r2SCAN meta-GGA predicts that As1 In1 O6 Ti1 (P-31c) has a calculated band-gap energy of 3.06 eV.

r2SCAN+rVV10 gives Cs1 Ge3 Ir1 Pt1 (P3m1) a magnetization M of 0.00 μB/atom.

r2SCAN+rVV10 predicts that Cl1 F5 Na1 Sb1 (P1) has a m_e* of 0.95 m0.

DFT (PBE) predicts that L12 Pt3Zn (Pm-3m) has a density of 17.82 g cm⁻³, a formation energy with respect to competing phases of 7 meV per atom, a cohesive energy per atom of 4.75 eV/atom and a DOS at the Fermi level of 0.99 per eV per atom.

HSE06 hybrid DFT gives GaAlSeS2 (P-3m1) a calculated band-gap energy of 2.47 eV.

r2SCAN+rVV10 gives Cd1 Cl4 Tl2 (Fd-3m) a calculated band-gap energy of 2.52 eV.

RPBE gives a (001)-oriented surface of In1 La2 Rh2 (P4/mbm) an E_ads(dissociated CH4, adjacent fragments, RPBE) of 0.67 eV.

r2SCAN+rVV10 predicts that a (001)-oriented surface of Ba3 O1 Pt1 (Pnma) has a surface energy per unit area of 0.56 J m⁻².

Experiment gives Lu1 Rh1 (Pm-3m) a volume of 18.50 Å³/atom (diffraction). DFT (PBE) gives Lu1 Rh1 (Pm-3m) an atomic volume of 19.0 A^3/atom.

r2SCAN meta-GGA predicts that Ba1 Ni1 O5 Y2 (P4/mbm) (without spin polarization) has a density of 6.38 g cm⁻³ and a cohesive energy per atom of 6.30 eV/atom.

r2SCAN+rVV10 predicts that Li1 N1 O1 Ti1 (P-3m1) has an atomic volume of 10.4 A^3/atom.

HSE06 hybrid DFT gives B1 In1 O5 Sn1 (Cmc21) a calculated band-gap energy of 3.52 eV.

VASP (PBE) gives TaN/HfO2/SiO2 (t_HfO2 = 2.4 nm, t_SiO2 = 0.7 nm, O plane with 3 N, contact plane with 4 Hf) a threshold voltage (Vt) of -0.303 V and an EWF of 3.91 eV.

r2SCAN meta-GGA gives Al1 Ca1 Si1 (P63/mmc) a formation enthalpy of -0.43 eV/atom.

When K3Sb (P63/mmc) is measured, the formation enthalpy is -188 kJ/mol (hexagonal DO18, 298 K). r2SCAN+rVV10 gives hexagonal potassium antimonide a formation enthalpy of -0.55 eV/atom.

r2SCAN+rVV10 predicts that the (0001) surface of Ba2IrPtGa2 (P-6m2) has a surface energy per unit area of 0.92 J m⁻².

r2SCAN meta-GGA predicts that the (110) surface of SrPtP (P213) has a surface energy per unit area of 0.88 J m⁻².

r2SCAN meta-GGA gives a (110)-oriented surface of Be2 Mg1 O3 (Cmc21) a surface energy per unit area of 1.41 J m⁻².

effective-mass theory with HSE06 parameters and dopant level gives GaAs with 2×10¹³ cm⁻³ Ge at +0.48% strain a dopant ionization energy of 27.1 meV and an RMS radius of 3.55 nm.

r2SCAN meta-GGA predicts that Al1 Cu2 O4 Sc1 (C2/m) has a formation enthalpy of -2.38 eV/atom.

DD-r2SCANH with spin-orbit coupling gives arsenic pentoxide (As2O5) (C2/c) a calculated band-gap energy of 5.31 eV.

r2SCAN+rVV10 predicts that Nb1 Rh1 Sb1 (Pnma) has a magnetization M of 0.00 μB/atom.

r2SCAN meta-GGA predicts that ordered Na0.5Li0.5SrH3 (P21/c) has an atomic volume of 13.4 A^3/atom.

r2SCAN meta-GGA gives La3Ni4B4C3 (I4/mmm) an atomic volume of 12.9 A^3/atom.